DFT results

| compound | symmetry | system | lab value | functional | calculated band gap [eV] |
|---|---|---|---|---|---|
| Ti4CoNi3Si4 | Pm | +2% biaxial strain in the (001) plane | - | GGA-PBE | 0.0 |
| Mg4CdZnO6 | P2/m | at 16 GPa | - | HSE06@PBE | 4.6 |
| Pb₃S₂Se | C2/m, monoclinic | - | - | r²SCAN | 0.7 |
| elpasolite YLiCs₂Cl₆ | - | +2% uniaxial strain along [110] | unstrained YLiCs2Cl6 (Fm-3m): band gap 7.5 eV (estimate from optical spectroscopy) | HSE | 6.4 |
| NbS₂ | P4₂/mnm, tetragonal | - | NbS2 (2H, P63/mmc): band gap 0 eV (a metal, no gap) | GGA-PBE | 0.0 |
| Ta3Hf4ZrSi8 | Pmm2 | - | - | GGA-PBEsol | 0.0 |
| ordered Zr₀.₅Ti₀.₅Ge | Amm2, orthorhombic | +2% biaxial strain in the (001) plane | - | DFT-LDA | 0.0 |
| ordered Si₀.₅Ge₀.₅ | P3m1, trigonal | at 3 GPa | Si0.5Ge0.5 (alloy, amorphous): optical gap 1.43 eV (film, hydrogenated a-Si,Ge:H, about 50 at.% Ge, magnetron sputtered, Tauc plot) | HSE | 0.9 |
| marcasite-type FeP2 | Pnnm | - | band gap 0.37 eV | r²SCAN | 0.7 |
| α-GeTe | R3m | -0.75% biaxial strain in the (0001) plane | unstrained GeTe (R3m): optical gap 0.8 eV (crystalline, approximate absorption edge, probably Burstein-shifted above the true gap) | GGA-PBE | 0.3 |
| MoSe₂ | - | two-dimensional (2D) nanosheet, on the lattice of NbSe2 | - | GGA-PBE | 1.0 |
| SnAg₃ | Pmmn, orthorhombic | on the lattice of Cu3Sn | - | BLYP | 0.0 |
| ordered Mg₀.₂₅Cd₀.₅Zn₀.₂₅O | Cm, monoclinic | - | - | HSE06@PBE | 1.9 |
| Ge2In2O5 | P-3m1 | - | - | HSE06@PBE | 1.1 |
| ordered Ge₀.₂₅Si₀.₇₅O₂ | C2, monoclinic | -1.5% biaxial strain in the (001) plane | - | HSE06@PBE | 6.6 |
| Pb2HfZrO6 | P4/mmm | - | - | GGA-PBE | 2.2 |